r2SCAN meta-GGA gives cubic Sr3GeN (Pm-3m) an atomic volume of 27.3 Å³/atom.
r²SCAN+rVV10 predicts that AgTmS2 (I41md) has an atomic volume of 20.9 Å³/atom.
r²SCAN+rVV10 predicts that orthorhombic K2P3 (Fmmm) has an atomic volume of 28.0 Å³/atom.
Measurements on CsMnBr3 (P63/mmc) find a volume of 32.76 Å³/atom (diffraction). r²SCAN+U+rVV10 predicts that hexagonal cesium manganese bromide (P63/mmc) has an atomic volume of 32.1 Å³/atom.